Simulation summary

1. Ta-Nb-V compound Ta4Nb3V (P4/mmm, No. 123): r²SCAN-L mean density of states in a window of roughly ±0.4 eV centred on EF 1.445 states/eV per atom
2. Bi2S3 (bismuth sulfide) (P31c, No. 159): MACE-MPA-0 (machine-learned potential) enthalpy of formation -0.28 eV atom⁻¹; vs experiment: Bi2S3 (Pnma): formation enthalpy -143.1 kJ/mol (298 K, tabulated standard enthalpy of formation)
3. Al2TaNbO8 (Cm), neutral He interstitial, 36-atom cell, from the pure elements: DFT (LDA) (remark: doubtful: it includes the strain energy of another functional's geometry) formation enthalpy 0.07 eV
4. Cs2As3 (Fmmm), Pb substituting for As (site 2 of 2), 1 in 18: SevenNet-l3i5 (machine-learned potential) substitution energy 0.71 eV
5. H1 O1 S1 Y1 (010) surface (P2_1/m, No. 11), 7.7 Å thick: DFT-PBEsol VBM depth below vacuum 5.10 eV
6. BaRuP (P4/nmm), (101) surface, 3.7 Å film: DFT-PBEsol work function 3.60 eV
7. Sr-La-Al compound SrLa3Al8 (Cm, No. 8), neutral La_i center, periodic cell with 36 atoms: DFT (r2SCAN) mean density of states in a window of roughly ±0.4 eV centred on EF 0.494 states/eV per atom
8. Ge1 Ni1 Ru1 Si1 (100) surface (P2_1, No. 4), 4.6 Å thick: DFT-PBEsol work function 4.51 eV